Relaxed structures from a DFT study of Be on Mo's site in MoS2 (R3m)

They can include metastable forms and reference structures, such as a clean host or a free molecule. Learned potentials proposed many of the starting structures, and made any amorphous part.

A periodic cell (BeMo15S32, charge -2), relaxed in r2SCAN+rVV10 with forces of up to 0.12 eV/Å left:
48
Lattice="6.3508 -3.6667 -6.1949 0 7.3333 -6.1949 6.3508 3.6667 6.1949" pbc="T T T"
S 6.362 -1.654 -7.803
S 4.771 1.004 -7.78
S 7.943 1.001 -7.775
S 3.183 3.684 -7.765
S 6.352 3.715 -7.758
S 1.516 6.439 -7.644
Mo 4.802 -0.831 -6.242
Mo 7.917 -0.829 -6.232
Mo 3.193 1.865 -6.204
Mo 6.354 1.891 -6.208
Mo 9.515 1.865 -6.198
Mo 1.622 4.534 -6.177
Mo 11.084 4.53 -6.182
Mo 4.76 4.602 -6.196
Mo 7.947 4.601 -6.198
S 6.355 -1.768 -4.754
S 4.776 0.966 -4.651
S 11.117 6.392 -4.653
S 7.93 0.97 -4.644
S 3.203 3.66 -4.62
S 6.354 3.708 -4.642
S 9.505 3.664 -4.618
S 1.595 6.387 -4.633
S 4.768 6.43 -4.638
S 7.947 6.432 -4.644
S 4.752 -0.9 -1.551
S 7.943 -0.906 -1.559
S 3.15 1.829 -1.552
S 9.564 1.828 -1.566
S 7.948 4.59 -1.555
S 3.17 7.343 -1.569
S 6.352 1.837 -1.55
S 4.759 4.589 -1.548
S 6.356 7.325 -1.542
S 4.809 10.074 -1.481
Mo 3.197 0.011 0.014
Mo 6.354 0.002 -0.004
Mo 9.509 0.001 -0.009
Mo 4.746 2.752 -0.005
Mo 7.966 2.75 -0.014
Mo 6.355 5.492 0.004
Be 6.358 10.253 0.11
S 6.361 1.843 1.535
S 9.58 1.841 1.519
S 3.136 1.85 1.537
S 7.959 4.577 1.544
S 4.755 4.581 1.55
S 6.354 7.313 1.56

A periodic cell (BeMo15S32, charge -2, atomic moments summing to 1.7 μB), relaxed in r2SCAN+rVV10 with forces of up to 0.11 eV/Å left:
48
Lattice="6.3508 -3.6667 -6.1949 0 7.3333 -6.1949 6.3508 3.6667 6.1949" pbc="T T T"
S 6.356 -1.676 -7.802
S 4.765 0.992 -7.778
S 7.944 0.991 -7.776
S 6.353 3.707 -7.761
S 11.183 6.458 -7.664
S 1.513 6.467 -7.647
Mo 4.791 -0.831 -6.235
Mo 7.918 -0.83 -6.229
Mo 3.184 1.863 -6.206
Mo 6.354 1.882 -6.213
Mo 9.524 1.864 -6.204
Mo 4.764 4.601 -6.198
Mo 7.945 4.601 -6.2
Mo 3.212 7.311 -6.189
Mo 9.498 7.311 -6.2
S 6.355 -1.751 -4.713
S 4.772 0.964 -4.655
S 7.936 0.968 -4.652
S 3.189 3.666 -4.627
S 6.355 3.696 -4.646
S 9.52 3.67 -4.628
S 1.592 6.405 -4.629
S 4.777 6.419 -4.63
S 7.936 6.42 -4.634
S 11.126 6.414 -4.643
S 4.766 -0.913 -1.565
S 7.937 -0.914 -1.569
S 6.352 1.834 -1.559
S 9.563 1.827 -1.557
S 4.761 4.583 -1.559
S 7.946 4.584 -1.561
S 6.355 7.323 -1.553
S 3.188 7.355 -1.565
S 9.52 7.357 -1.564
S 3.144 1.824 -1.55
Mo 6.354 0 -0.006
Mo 4.754 2.749 -0.011
Mo 7.954 2.749 -0.015
Mo 6.354 5.49 -0.001
Mo 4.766 8.206 0.016
Mo 7.942 8.205 0.02
Be 6.362 10.314 0.128
S 3.132 1.842 1.523
S 6.356 1.842 1.539
S 9.577 1.841 1.516
S 4.756 4.575 1.547
S 7.953 4.574 1.545
S 6.353 7.3 1.57

A periodic cell (BeMo15S32, atomic moments summing to 1.7 μB), relaxed in r2SCAN+rVV10 with forces of up to 0.26 eV/Å left:
48
Lattice="6.3508 -3.6667 -6.1949 0 7.3333 -6.1949 6.3508 3.6667 6.1949" pbc="T T T"
Be 6.591 3.533 -11.619
S 6.315 3.691 -7.777
S 3.128 3.724 -7.718
S 1.234 6.621 -7.317
Mo 6.349 1.859 -6.231
Mo 4.754 4.595 -6.185
Mo 7.924 4.58 -6.237
Mo 1.581 4.567 -6.105
Mo 3.197 7.339 -6.102
S 6.37 -1.809 -4.722
S 4.769 0.905 -4.696
S 7.939 0.952 -4.668
S 6.36 3.674 -4.657
S 9.507 3.661 -4.672
S 7.965 6.42 -4.702
S 11.118 6.394 -4.727
S 3.205 3.621 -4.617
S 4.819 6.419 -4.612
S 1.769 6.311 -4.38
S 9.557 1.827 -1.657
S 7.866 -0.943 -1.622
S 6.341 1.823 -1.596
S 0.029 1.972 -1.625
S 1.595 4.624 -1.595
S 4.773 4.573 -1.58
S 7.941 4.593 -1.597
S 11.107 4.673 -1.619
S 3.156 7.311 -1.598
S 4.676 10.008 -1.631
S 4.692 -0.908 -1.533
S 3.159 1.796 -1.541
S 6.378 7.355 -1.548
Mo 9.507 -0.061 -0.145
Mo 7.964 2.736 -0.074
Mo 11.159 2.801 -0.129
Mo 6.342 0.002 -0.028
Mo 4.77 2.742 -0.021
Mo 1.605 2.812 -0.042
Mo 3.178 5.503 -0.033
Mo 6.359 5.491 -0.021
Mo 9.52 5.505 -0.025
Mo 4.729 8.21 -0.046
S 9.596 1.793 1.413
S 6.394 1.838 1.512
S 7.95 4.545 1.517
S 4.771 4.575 1.531
S 3.178 1.878 1.562
S 6.316 7.301 1.56

A periodic cell (BeMo15S32, charge +2), relaxed in r2SCAN+rVV10 with forces of up to 0.22 eV/Å left:
48
Lattice="6.3508 -3.6667 -6.1949 0 7.3333 -6.1949 6.3508 3.6667 6.1949" pbc="T T T"
Be 6.35 3.627 -11.042
S 6.35 3.673 -7.778
S 6.351 -1.817 -7.706
S 1.54 6.46 -7.619
S 11.157 6.457 -7.635
Mo 4.781 -0.891 -6.231
Mo 7.924 -0.892 -6.229
Mo 6.352 1.844 -6.226
Mo 1.617 4.592 -6.191
Mo 4.773 4.584 -6.216
Mo 7.932 4.584 -6.219
Mo 11.088 4.593 -6.2
Mo 3.21 7.298 -6.212
Mo 9.495 7.299 -6.222
S 4.753 0.938 -4.678
S 7.952 0.939 -4.678
S 3.198 3.638 -4.665
S 9.509 3.641 -4.67
S 6.354 3.666 -4.662
S 4.801 6.411 -4.65
S 7.909 6.412 -4.654
S 6.352 -1.702 -4.566
S 1.745 6.331 -4.494
S 10.966 6.336 -4.508
S 4.772 -0.918 -1.583
S 7.927 -0.919 -1.587
S 3.149 1.817 -1.581
S 6.35 1.832 -1.601
S 9.552 1.82 -1.586
S 1.595 4.599 -1.583
S 4.77 4.58 -1.6
S 7.933 4.581 -1.599
S 11.107 4.602 -1.583
S 3.184 7.341 -1.569
S 9.517 7.343 -1.565
S 6.354 7.37 -1.565
Mo 6.353 0.013 -0.031
Mo 4.76 2.74 -0.042
Mo 7.945 2.74 -0.043
Mo 3.192 5.494 -0.035
Mo 6.352 5.505 -0.037
Mo 9.513 5.493 -0.033
S 3.173 1.834 1.514
S 6.353 1.841 1.523
S 9.532 1.831 1.509
S 4.775 4.571 1.522
S 7.929 4.57 1.522
S 6.35 7.325 1.531

A periodic cell (BeMo15S32, charge -1, atomic moments summing to 0.9 μB), relaxed in r2SCAN+rVV10 with forces of up to 0.26 eV/Å left:
48
Lattice="6.3508 -3.6667 -6.1949 0 7.3333 -6.1949 6.3508 3.6667 6.1949" pbc="T T T"
Be 6.588 3.546 -11.631
S 6.383 -1.67 -7.83
S 6.317 3.691 -7.779
S 4.692 6.424 -7.726
S 1.237 6.626 -7.315
Mo 9.515 7.251 -6.33
Mo 6.348 1.862 -6.234
Mo 4.753 4.591 -6.189
Mo 7.924 4.577 -6.237
Mo 1.549 4.557 -6.105
Mo 3.188 7.327 -6.102
S 6.369 -1.791 -4.727
S 4.771 0.913 -4.695
S 7.936 0.96 -4.666
S 6.357 3.674 -4.659
S 9.51 3.666 -4.665
S 7.962 6.416 -4.702
S 11.126 6.399 -4.731
S 3.195 3.628 -4.621
S 4.814 6.414 -4.62
S 1.751 6.316 -4.387
S 7.869 -0.946 -1.618
S 6.34 1.822 -1.595
S 9.569 1.817 -1.65
S 1.594 4.633 -1.597
S 4.769 4.572 -1.573
S 7.945 4.588 -1.593
S 11.107 4.682 -1.624
S 3.164 7.316 -1.596
S 6.381 7.339 -1.557
S 4.696 10.004 -1.613
S 3.155 1.797 -1.538
S 9.469 7.392 -1.524
Mo 7.966 2.73 -0.074
Mo 11.163 2.816 -0.135
Mo 6.341 0.002 -0.029
Mo 4.768 2.739 -0.017
Mo 1.605 2.827 -0.045
Mo 3.172 5.513 -0.03
Mo 6.361 5.485 -0.019
Mo 9.524 5.51 -0.025
Mo 4.755 8.186 -0.039
S 9.61 1.792 1.406
S 6.394 1.837 1.513
S 7.956 4.539 1.516
S 4.767 4.573 1.53
S 3.167 1.876 1.558
S 6.31 7.283 1.568

A periodic cell (BeMo15S32, charge -1, atomic moments summing to 2.5 μB), relaxed in r2SCAN+rVV10 with forces of up to 0.23 eV/Å left:
48
Lattice="6.3508 -3.6667 -6.1949 0 7.3333 -6.1949 6.3508 3.6667 6.1949" pbc="T T T"
Be 6.609 3.514 -11.664
S 6.324 3.686 -7.776
S 3.145 3.72 -7.731
S 4.712 6.418 -7.738
S 1.284 6.593 -7.35
Mo 6.348 1.85 -6.236
Mo 4.763 4.591 -6.187
Mo 7.926 4.584 -6.235
Mo 1.61 4.56 -6.106
Mo 3.216 7.322 -6.109
S 6.36 -1.843 -4.732
S 4.77 0.9 -4.695
S 7.933 0.94 -4.673
S 6.365 3.666 -4.66
S 9.508 3.668 -4.672
S 7.959 6.423 -4.69
S 11.135 6.416 -4.723
S 3.22 3.615 -4.615
S 4.827 6.412 -4.608
S 1.774 6.31 -4.395
S 7.888 -0.931 -1.615
S 6.333 1.825 -1.591
S 9.533 1.834 -1.638
S 0.016 1.937 -1.628
S 1.591 4.614 -1.598
S 4.768 4.58 -1.58
S 7.935 4.6 -1.593
S 11.106 4.648 -1.617
S 3.156 7.323 -1.595
S 4.693 10.036 -1.622
S 3.157 1.791 -1.543
S 6.381 7.369 -1.546
Mo 9.497 -0.021 -0.107
Mo 7.946 2.747 -0.063
Mo 1.591 2.8 -0.05
Mo 11.122 2.786 -0.109
Mo 6.343 -0.003 -0.026
Mo 4.763 2.748 -0.021
Mo 3.171 5.506 -0.033
Mo 6.351 5.502 -0.021
Mo 9.528 5.509 -0.028
Mo 4.726 8.228 -0.05
S 9.56 1.818 1.448
S 6.375 1.838 1.516
S 3.164 1.872 1.55
S 4.765 4.582 1.531
S 7.943 4.563 1.517
S 6.312 7.323 1.552

A periodic cell (BeMo15S32, charge +1, atomic moments summing to 0.8 μB), relaxed in r2SCAN+rVV10 with forces of up to 0.24 eV/Å left:
48
Lattice="6.3508 -3.6667 -6.1949 0 7.3333 -6.1949 6.3508 3.6667 6.1949" pbc="T T T"
Be 6.352 3.645 -11.083
S 6.351 3.678 -7.783
S 6.352 -1.748 -7.734
S 1.508 6.466 -7.596
S 11.191 6.464 -7.606
Mo 4.779 -0.868 -6.243
Mo 7.927 -0.869 -6.242
Mo 6.352 1.854 -6.228
Mo 1.587 4.561 -6.172
Mo 4.767 4.582 -6.216
Mo 7.936 4.582 -6.218
Mo 3.193 7.289 -6.222
Mo 9.51 7.287 -6.229
S 4.755 0.949 -4.677
S 7.951 0.949 -4.678
S 3.197 3.641 -4.652
S 9.508 3.642 -4.655
S 6.352 3.671 -4.661
S 4.789 6.409 -4.658
S 7.917 6.409 -4.66
S 6.352 -1.682 -4.584
S 1.727 6.331 -4.502
S 10.98 6.333 -4.509
S 4.769 -0.927 -1.582
S 7.931 -0.929 -1.584
S 3.142 1.817 -1.585
S 6.352 1.824 -1.603
S 9.562 1.819 -1.587
S 1.598 4.624 -1.59
S 4.77 4.573 -1.594
S 7.936 4.573 -1.593
S 11.106 4.626 -1.59
S 3.198 7.346 -1.566
S 6.352 7.342 -1.555
S 9.505 7.346 -1.564
Mo 6.352 0.009 -0.032
Mo 4.76 2.733 -0.044
Mo 7.945 2.733 -0.044
Mo 3.191 5.502 -0.031
Mo 6.352 5.486 -0.025
Mo 9.514 5.501 -0.03
Mo 4.766 8.227 0.02
S 3.157 1.832 1.501
S 6.353 1.835 1.52
S 9.549 1.829 1.497
S 4.767 4.556 1.525
S 7.937 4.555 1.525
S 6.351 7.285 1.559

A periodic cell (BeMo15S32, charge -4), relaxed in r2SCAN+rVV10 with forces of up to 0.19 eV/Å left:
48
Lattice="6.3508 -3.6667 -6.1949 0 7.3333 -6.1949 6.3508 3.6667 6.1949" pbc="T T T"
Be 6.589 3.494 -11.774
S 6.326 3.682 -7.756
S 9.497 3.66 -7.772
S 11.058 6.369 -7.77
S 3.158 3.716 -7.733
S 4.721 6.413 -7.724
S 1.29 6.59 -7.356
Mo 6.349 1.846 -6.214
Mo 3.206 1.857 -6.202
Mo 9.491 1.852 -6.203
Mo 4.763 4.583 -6.172
Mo 7.924 4.58 -6.212
Mo 6.348 7.303 -6.197
Mo 1.623 4.543 -6.104
Mo 3.226 7.332 -6.104
S 6.363 -1.88 -4.747
S 4.778 0.907 -4.659
S 7.947 6.411 -4.656
S 11.148 6.42 -4.727
S 7.922 0.935 -4.639
S 3.221 3.625 -4.592
S 6.36 3.666 -4.639
S 9.499 3.668 -4.642
S 4.814 6.405 -4.594
S 1.732 6.335 -4.426
S 7.904 -0.932 -1.588
S 6.34 1.82 -1.552
S 9.539 1.824 -1.586
S 0.019 1.922 -1.6
S 1.578 4.606 -1.581
S 7.947 4.6 -1.558
S 11.119 4.631 -1.597
S 3.169 1.789 -1.523
S 4.755 4.591 -1.548
S 6.386 7.37 -1.526
Mo 9.479 -0.014 -0.055
Mo 11.109 2.794 -0.067
Mo 7.951 2.746 -0.027
Mo 1.613 2.807 -0.025
Mo 4.759 2.752 0.002
Mo 6.35 5.512 0.001
Mo 4.72 8.203 -0.028
S 6.367 1.831 1.533
S 9.553 1.822 1.495
S 4.753 4.594 1.544
S 7.953 4.578 1.531
S 3.168 1.868 1.563
S 6.311 7.334 1.559

A periodic cell (BeMo15S32, charge -3, atomic moments summing to 0.8 μB), relaxed in r2SCAN+rVV10 with forces of up to 0.21 eV/Å left:
48
Lattice="6.3508 -3.6667 -6.1949 0 7.3333 -6.1949 6.3508 3.6667 6.1949" pbc="T T T"
Be 6.577 3.51 -11.731
S 6.385 -1.707 -7.795
S 4.764 0.994 -7.796
S 7.936 0.955 -7.773
S 6.319 3.688 -7.756
S 3.139 3.721 -7.72
S 4.705 6.423 -7.711
S 1.246 6.61 -7.327
Mo 4.798 -0.857 -6.284
Mo 9.493 7.279 -6.283
Mo 9.498 1.849 -6.2
Mo 3.191 1.853 -6.2
Mo 6.348 1.856 -6.212
Mo 4.754 4.589 -6.171
Mo 7.922 4.578 -6.213
Mo 6.35 7.314 -6.199
Mo 1.591 4.549 -6.097
Mo 3.205 7.351 -6.096
S 6.371 -1.841 -4.737
S 4.777 0.913 -4.664
S 7.957 6.411 -4.666
S 11.139 6.399 -4.727
S 7.924 0.943 -4.638
S 3.207 3.63 -4.595
S 6.354 3.672 -4.638
S 9.498 3.664 -4.639
S 4.807 6.415 -4.602
S 1.729 6.334 -4.407
S 7.885 -0.945 -1.595
S 6.346 1.819 -1.557
S 9.564 1.815 -1.608
S 7.948 4.593 -1.561
S 3.147 7.316 -1.576
S 4.683 9.995 -1.596
S 3.174 1.795 -1.526
S 4.759 4.585 -1.544
S 6.385 7.352 -1.528
Mo 4.765 2.747 0.004
Mo 7.967 2.737 -0.039
Mo 1.622 2.816 -0.026
Mo 6.356 5.496 0.004
Mo 4.727 8.184 -0.024
S 6.386 1.831 1.53
S 9.592 1.798 1.458
S 4.758 4.585 1.549
S 7.958 4.557 1.535
S 3.173 1.875 1.573
S 6.312 7.312 1.572

A periodic cell (BeMo15S32, charge +1, atomic moments summing to 0.8 μB), relaxed in r2SCAN+rVV10 with forces of up to 0.27 eV/Å left:
48
Lattice="6.3508 -3.6667 -6.1949 0 7.3333 -6.1949 6.3508 3.6667 6.1949" pbc="T T T"
Be 6.299 3.649 -11.201
S 6.347 3.689 -7.788
S 6.347 -1.74 -7.746
S 1.548 6.447 -7.682
S 11.209 6.486 -7.596
Mo 7.91 -0.853 -6.265
Mo 3.185 7.286 -6.264
Mo 4.776 -0.853 -6.249
Mo 6.345 1.865 -6.235
Mo 4.762 4.592 -6.232
Mo 7.931 4.593 -6.225
Mo 11.104 4.57 -6.185
Mo 9.506 7.29 -6.228
S 4.746 0.96 -4.684
S 7.943 0.954 -4.689
S 9.501 3.649 -4.661
S 3.185 3.658 -4.668
S 6.343 3.684 -4.671
S 4.771 6.423 -4.681
S 7.906 6.421 -4.667
S 6.347 -1.686 -4.603
S 1.681 6.359 -4.568
S 10.968 6.338 -4.505
S 4.774 -0.921 -1.605
S 7.937 -0.915 -1.593
S 3.134 1.828 -1.608
S 6.347 1.836 -1.614
S 9.56 1.827 -1.589
S 1.589 4.644 -1.601
S 4.759 4.585 -1.604
S 7.928 4.58 -1.6
S 11.099 4.632 -1.595
S 6.342 7.35 -1.571
S 9.505 7.349 -1.584
S 3.189 7.359 -1.577
Mo 4.75 2.741 -0.06
Mo 7.939 2.739 -0.051
Mo 6.348 0.017 -0.047
Mo 3.183 5.512 -0.04
Mo 6.343 5.494 -0.036
Mo 9.507 5.512 -0.04
Mo 7.936 8.232 -0.009
S 3.139 1.827 1.469
S 6.338 1.842 1.508
S 9.544 1.836 1.492
S 4.757 4.563 1.513
S 7.928 4.565 1.515
S 6.348 7.304 1.54

A periodic cell (BeMo15S32, charge +1, atomic moments summing to 0.8 μB), relaxed in r2SCAN+rVV10 with forces of up to 0.15 eV/Å left:
48
Lattice="6.3508 -3.6667 -6.1949 0 7.3333 -6.1949 6.3508 3.6667 6.1949" pbc="T T T"
Be 6.534 3.53 -11.522
S 6.31 3.682 -7.791
S 4.693 6.398 -7.761
S 1.305 6.553 -7.392
Mo 6.332 1.846 -6.252
Mo 4.742 4.575 -6.203
Mo 7.914 4.57 -6.244
Mo 1.569 4.54 -6.117
Mo 3.18 7.275 -6.148
S 6.339 -1.802 -4.729
S 4.75 0.895 -4.716
S 7.926 0.926 -4.705
S 9.497 3.644 -4.682
S 6.347 3.655 -4.672
S 7.937 6.409 -4.706
S 11.083 6.378 -4.678
S 3.192 3.599 -4.63
S 4.801 6.398 -4.632
S 1.755 6.291 -4.405
S 9.528 1.813 -1.663
S 12.69 1.973 -1.665
S 7.866 -0.949 -1.625
S 11.073 -0.933 -1.584
S 3.119 1.775 -1.576
S 6.317 1.809 -1.622
S 1.582 4.624 -1.614
S 4.756 4.556 -1.603
S 7.918 4.575 -1.613
S 11.08 4.658 -1.632
S 3.167 7.324 -1.598
S 6.351 7.338 -1.559
S 9.463 7.369 -1.545
Mo 9.497 -0.073 -0.134
Mo 4.743 2.718 -0.051
Mo 7.933 2.719 -0.086
Mo 1.549 2.794 -0.094
Mo 11.126 2.792 -0.142
Mo 3.172 5.491 -0.053
Mo 6.319 -0.004 -0.045
Mo 6.34 5.471 -0.035
Mo 9.498 5.488 -0.041
Mo 4.738 8.207 -0.033
S 9.566 1.794 1.411
S 3.132 1.837 1.51
S 6.356 1.826 1.5
S 4.748 4.545 1.51
S 7.929 4.525 1.506
S 6.304 7.272 1.555

A periodic cell (BeMo15S32, charge -2), relaxed in r2SCAN+rVV10 with forces of up to 0.21 eV/Å left:
48
Lattice="6.3508 -3.6667 -6.1949 0 7.3333 -6.1949 6.3508 3.6667 6.1949" pbc="T T T"
Be 6.542 3.552 -11.645
S 7.914 0.975 -7.824
S 6.285 3.705 -7.815
S 1.119 6.683 -7.268
Mo 6.32 1.876 -6.266
Mo 9.477 1.862 -6.255
Mo 7.893 4.59 -6.273
Mo 4.721 4.608 -6.231
S 6.351 -1.778 -4.754
S 11.087 6.392 -4.763
S 4.745 0.928 -4.724
S 7.9 0.975 -4.688
S 3.172 3.645 -4.66
S 6.321 3.693 -4.697
S 9.466 3.675 -4.693
S 4.778 6.437 -4.667
S 7.934 6.428 -4.737
S 1.726 6.335 -4.415
S 7.849 -0.933 -1.656
S 9.554 1.825 -1.681
S 11.089 4.681 -1.659
S 4.647 9.979 -1.655
S 4.656 -0.885 -1.565
S 3.139 1.816 -1.578
S 6.318 1.834 -1.622
S 0.031 1.992 -1.637
S 4.733 4.596 -1.602
S 7.92 4.602 -1.627
S 3.121 7.323 -1.632
S 6.354 7.362 -1.586
S 9.442 7.408 -1.568
Mo 9.487 -0.065 -0.168
Mo 11.146 2.822 -0.152
Mo 6.322 0.003 -0.067
Mo 7.949 2.744 -0.109
Mo 1.599 2.84 -0.068
Mo 4.74 2.759 -0.053
Mo 6.333 5.502 -0.054
Mo 9.506 5.526 -0.065
Mo 4.701 8.189 -0.074
Mo 3.159 0.05 0.057
Mo 7.884 8.239 0.051
S 9.583 1.798 1.377
S 6.373 1.846 1.468
S 3.157 1.9 1.532
S 4.738 4.596 1.492
S 7.934 4.557 1.474
S 6.287 7.306 1.525

A periodic cell (BeMo15S32, charge -2, atomic moments summing to 1.7 μB), relaxed in r2SCAN+rVV10 with forces of up to 0.24 eV/Å left:
48
Lattice="6.3508 -3.6667 -6.1949 0 7.3333 -6.1949 6.3508 3.6667 6.1949" pbc="T T T"
Be 6.589 3.531 -11.706
S 7.906 0.985 -7.826
S 6.293 3.706 -7.807
S 1.199 6.647 -7.336
Mo 7.905 -0.827 -6.288
Mo 6.316 1.871 -6.267
Mo 9.48 1.87 -6.257
Mo 7.902 4.598 -6.266
Mo 4.73 4.604 -6.22
Mo 3.198 7.324 -6.146
S 6.347 -1.818 -4.774
S 11.128 6.427 -4.764
S 4.739 0.914 -4.724
S 7.897 0.967 -4.703
S 6.332 3.686 -4.693
S 9.477 3.687 -4.694
S 7.937 6.438 -4.727
S 3.184 3.629 -4.645
S 4.8 6.42 -4.639
S 1.746 6.317 -4.43
S 9.51 1.845 -1.667
S 0.008 1.976 -1.665
S 11.078 4.659 -1.651
S 4.685 -0.909 -1.581
S 7.876 -0.915 -1.639
S 3.126 1.795 -1.572
S 6.3 1.836 -1.617
S 4.726 4.599 -1.607
S 7.908 4.608 -1.621
S 3.125 7.34 -1.631
S 6.359 7.372 -1.582
S 9.46 7.4 -1.57
Mo 6.317 0.002 -0.06
Mo 9.489 -0.006 -0.13
Mo 4.724 2.764 -0.054
Mo 7.919 2.755 -0.094
Mo 11.092 2.799 -0.138
Mo 6.317 5.511 -0.054
Mo 9.505 5.525 -0.061
Mo 4.703 8.223 -0.08
Mo 7.91 8.217 0.057
S 9.535 1.834 1.421
S 6.339 1.849 1.477
S 3.124 1.878 1.506
S 4.723 4.598 1.494
S 7.915 4.573 1.481
S 6.283 7.32 1.523
S 4.69 2.703 4.56

A periodic cell (BeMo15S32, charge -3, atomic moments summing to 0.8 μB), relaxed in r2SCAN+rVV10 with forces of up to 0.38 eV/Å left:
48
Lattice="6.3508 -3.6667 -6.1949 0 7.3333 -6.1949 6.3508 3.6667 6.1949" pbc="T T T"
Be 6.213 3.31 -11.877
S 7.94 0.989 -7.795
S 6.371 3.686 -7.752
S 4.801 6.389 -7.779
S 9.556 3.715 -7.722
S 1.62 6.37 -7.728
S 7.979 6.411 -7.723
S 11.369 6.569 -7.407
Mo 3.196 1.841 -6.201
Mo 6.35 1.845 -6.218
Mo 9.51 1.846 -6.2
Mo 4.771 4.573 -6.205
Mo 7.944 4.581 -6.172
Mo 3.214 7.282 -6.249
Mo 6.35 7.307 -6.198
Mo 11.1 4.544 -6.101
Mo 9.483 7.344 -6.118
S 6.331 -1.926 -4.824
S 4.779 0.912 -4.654
S 7.916 0.891 -4.673
S 1.597 6.384 -4.662
S 4.755 6.404 -4.652
S 3.201 3.646 -4.63
S 9.49 3.624 -4.594
S 6.344 3.659 -4.641
S 7.898 6.41 -4.605
S 11.001 6.357 -4.452
S 12.673 1.969 -1.654
S 3.147 1.806 -1.599
S 6.348 1.815 -1.557
S 4.753 4.59 -1.557
S 11.107 4.623 -1.586
S 9.533 7.324 -1.563
S 9.512 1.794 -1.544
S 7.932 4.585 -1.546
S 6.319 7.35 -1.517
Mo 1.546 2.791 -0.104
Mo 11.085 2.793 -0.058
Mo 4.735 2.733 -0.032
Mo 7.933 2.743 -0.002
Mo 6.342 5.492 0.011
Mo 7.965 8.19 0.002
S 3.109 1.809 1.472
S 6.319 1.826 1.535
S 4.74 4.554 1.542
S 7.942 4.575 1.55
S 9.535 1.865 1.554
S 6.375 7.308 1.579

A periodic cell (BeMo15S32, charge -3, atomic moments summing to 0.8 μB), relaxed in r2SCAN+rVV10:
48
Lattice="6.3508 -3.6667 -6.1949 0 7.3333 -6.1949 6.3508 3.6667 6.1949" pbc="T T T"
S 4.775 0.966 -7.767
S 7.935 0.967 -7.767
S 3.193 3.67 -7.771
S 6.354 3.695 -7.758
S 6.355 -1.733 -7.737
S 1.543 6.429 -7.679
Mo 4.782 -0.846 -6.203
Mo 7.926 -0.846 -6.202
Mo 3.2 1.859 -6.201
Mo 6.354 1.871 -6.202
Mo 9.509 1.86 -6.201
Mo 1.626 4.532 -6.195
Mo 11.082 4.532 -6.195
Mo 4.764 4.593 -6.201
Mo 7.945 4.593 -6.201
Mo 3.218 7.33 -6.191
Mo 6.355 7.314 -6.198
Mo 9.492 7.331 -6.193
S 6.355 -1.758 -4.685
S 1.569 6.408 -4.676
S 11.143 6.41 -4.679
S 4.775 0.964 -4.635
S 7.934 0.965 -4.635
S 3.198 3.664 -4.626
S 6.355 3.695 -4.645
S 9.511 3.665 -4.626
S 4.771 6.415 -4.634
S 7.94 6.416 -4.635
S 4.766 -0.914 -1.563
S 7.944 -0.914 -1.563
S 7.952 4.582 -1.55
S 3.164 7.337 -1.576
S 6.354 7.324 -1.552
S 3.147 1.829 -1.543
S 6.354 1.827 -1.544
S 9.561 1.83 -1.544
S 4.756 4.582 -1.55
S 4.815 10.096 -1.488
Mo 4.75 2.746 -0.002
Mo 7.958 2.747 -0.003
Mo 6.354 5.493 -0.002
Be 6.357 10.296 0.046
S 3.147 1.835 1.541
S 6.355 1.828 1.539
S 9.562 1.835 1.539
S 4.755 4.582 1.546
S 7.953 4.582 1.546
S 6.354 7.321 1.546

A periodic cell (BeMo15S32, charge -4), relaxed in r2SCAN+rVV10 with forces of up to 0.30 eV/Å left:
48
Lattice="6.3508 -3.6667 -6.1949 0 7.3333 -6.1949 6.3508 3.6667 6.1949" pbc="T T T"
Be 6.499 3.396 -11.902
S 6.326 3.678 -7.77
S 4.728 6.406 -7.75
S 11.085 6.398 -7.737
S 1.347 6.559 -7.435
Mo 3.196 1.847 -6.219
Mo 6.343 1.835 -6.235
Mo 9.491 1.843 -6.22
Mo 4.756 4.577 -6.193
Mo 7.923 4.575 -6.221
Mo 6.343 7.297 -6.211
Mo 1.612 4.54 -6.133
Mo 3.226 7.327 -6.14
S 6.357 -1.943 -4.823
S 4.775 0.89 -4.681
S 7.914 0.91 -4.669
S 6.351 3.654 -4.659
S 9.495 3.653 -4.653
S 7.934 6.404 -4.661
S 11.117 6.406 -4.697
S 3.208 3.623 -4.616
S 4.8 6.4 -4.616
S 1.694 6.351 -4.49
S 7.905 -0.935 -1.594
S 3.172 1.791 -1.555
S 6.337 1.815 -1.569
S 9.522 1.814 -1.598
S 1.577 4.608 -1.602
S 4.753 4.586 -1.567
S 7.937 4.592 -1.573
S 11.106 4.625 -1.614
S 3.153 7.33 -1.583
S 9.503 7.372 -1.558
S 6.369 7.36 -1.542
Mo 1.602 2.789 -0.067
Mo 11.103 2.778 -0.094
Mo 9.471 -0.015 -0.049
Mo 4.754 2.743 -0.018
Mo 7.943 2.74 -0.038
Mo 6.345 5.503 -0.013
Mo 4.721 8.203 -0.027
S 6.356 1.825 1.523
S 9.548 1.827 1.489
S 3.153 1.859 1.532
S 4.748 4.582 1.529
S 7.946 4.572 1.521
S 6.317 7.325 1.544
S 6.356 5.603 4.536
